Computed values

Crystal; Symmetry; System; Theory; Remark; Result; experiment
Hf2Ir; P4/mmm; -; MACE-MPA-0 (machine-learned potential); -; E_form -0.61 eV per atom; -
yttrium indium gallium selenide (Y₄In₃GaSe₂); Pm; -; PET-OMAD-S (machine-learned potential); -; "S-wave velocity of the polycrystalline material 2.534 km s⁻¹; θD from the mean sound velocity 290.1 K"; -
In6N2PAs3; P3m1; -; MACE-MPA-0 (machine-learned potential); -; bulk modulus B 63 GPa; -
titanium bromide (TiBr₂); R3m; on the lattice of TiCl2; LC-ωPBE; -; calculated lowest direct bandgap 5.546 eV; -
β-cristobalite SiO2; I-42d; +3% shear strain between [110] and [001]; PET-OMat-S+D3(BJ) (machine-learned potential); without LO-TO splitting; top zone-centre optical mode 1083 cm⁻¹; unstrained SiO2 (P42/mnm): highest zone-centre phonon 966.2 cm⁻¹ (Raman)
Ir3S8; R-3; -; PET-OMAD-S (machine-learned potential); -; "Hill-averaged shear modulus GH 82.54 GPa; modulus of elasticity (Hill average) 197.4 GPa; second-order elastic constant C11 227.5 GPa; second-order elastic constant C12 56.73 GPa; second-order elastic constant C13 58.20 GPa; second-order elastic constant C33 178.7 GPa"; -
TaW₂Nb intermetallic; C2/m; on the lattice of TaW2Mo; DFT (LDA); -; "density of electronic states g(E) within roughly 0.2 eV on either side of the Fermi level 0.690 states/eV per atom; Fermi velocity averaged over the Fermi surface 6.666 10⁵ m/s"; -
indium gallium aluminum nitride (InGa₃AlN₅); R3m; -; DFT-r2SCAN; -; effective mass of electrons 0.17 m₀; -
magnesium gallium bismuth oxide (Mg₂GaBiO₆); R3; -; DFT-HSE06; without LO-TO splitting; top zone-centre optical mode 666 cm⁻¹; -
WSe3; P21/c; -; vdW-DF2; doubtful: it includes the strain energy of another functional's geometry; E_form 0.03 eV per atom; -
rubidium ruthenium oxide (Rb₄RuO₄); C2/m; -; r2SCAN+rVV10; -; maximum atom-resolved spin moment 1.123 μ_B; -
WMoIrAl intermetallic; F4̄3m; -; DFT-PBEsol; -; lowest optical-branch frequency at the BZ center (negative for an imaginary mode) 131.3 cm⁻¹; -
Fe₅SiAs; P4/mmm; -2% biaxial strain in the (001) plane; DFT-HSE06; -; total magnetic moment per atom 1.93 Bohr magnetons per atom; -
zinc scandium oxide (Zn₂Sc₆O); Fm3̄m; -; MACE-MPA-0 (machine-learned potential); -; E_form -0.82 eV per atom; -
ilmenite-type SnCaO₃; -; +2% biaxial strain in the (0001) plane; DFT-r2SCAN; -; "strain energy 10.14 meV/atom; average in-plane normal stress (+ tensile, − compressive) 5.988 GPa"; -
TiHf₂Se₃Te₃; P3m1; at 2 GPa; r2SCAN+D3(BJ); -; "lattice parameter a 3.742 angstrom; unit-cell edge length c 18.84 angstrom; crystallographic density Dx 7.449 g/cc; mean NN distance 2.706 angstrom; shortest Hf–X distance (X in the first shell) 2.636 angstrom; longest center-to-vertex distance in the Hf coordination polyhedron 2.854 angstrom"; -
InGa2; R-3m; -; LDA+SOC; -; "density of electronic states g(E) within roughly 0.2 eV on either side of the Fermi level 0.375 states/eV per atom; Fermi velocity averaged over the Fermi surface 10.75 10⁵ m/s"; -
cesium strontium indium iodide (CsSrInI₆); P312; -; DFT-PBEsol; -; bulk modulus B 8 GPa; -
K₅H₄F; R3̄m; -; SevenNet-0 (machine-learned potential); -; E_form -0.70 eV per atom; -
yttrium rhodium phosphide (YRh₄P₃); P4/mmm; on the lattice of CaRh4P3; DFT-PBEsol; -; "ρab (phonon-limited, 300 K) 30.89 uOhm cm; phonon-limited resistivity along the c axis at 300 K 24.52 uOhm cm; λe-ph 0.320; electron mean free path (EMFP) at 300 K 7.409 nm"; -
Zn5S4Te; R3m; at 1.5 GPa; DFT-PBEsol; -; lowest optical-branch frequency at the BZ center (negative for an imaginary mode) 34.03 cm⁻¹; -
RuTaO4; I41md; -; PBEsol+DMFT; -; "largest screened d-shell local moment in the paramagnetic phase 0.814 μ_B; largest instantaneous d-shell magnetic moment 1.441 μ_B"; -
wurtzite MgS; -; -; PET-OMat-S (machine-learned potential); -; average volume per atom 23.1 Å^3/atom; MgS (Fm-3m): volume 17.61 Å³/atom (diffraction)
Sn₂Cu₂As₃Sb; C2; -; DFT-r2SCAN; -; average volume per atom 25.1 Å^3/atom; -